First-principles data

Crystal	Space group	Case	Functional	Result	experimental value
triclinic P4SeS5	P1, no. 1	-	PBE0-1/3	computed band gap 4.4 eV	-
monoclinic NaRuPb2O6(001)	P21/c, no. 14	slab thickness = 12.1 Å	SevenNet-l3i5 (machine-learned potential)	surface energy γ 0.4 J/m2	-
CaSnS2	P4/nmm	(100) surface, 8.1 Å film	GGA-PBEsol	conduction band minimum below the vacuum level 3.3 eV	-
YPd2Sn	Fm-3m	-	HSE	computed band gap 0.0 eV	band gap = 0 eV (a metal, no gap)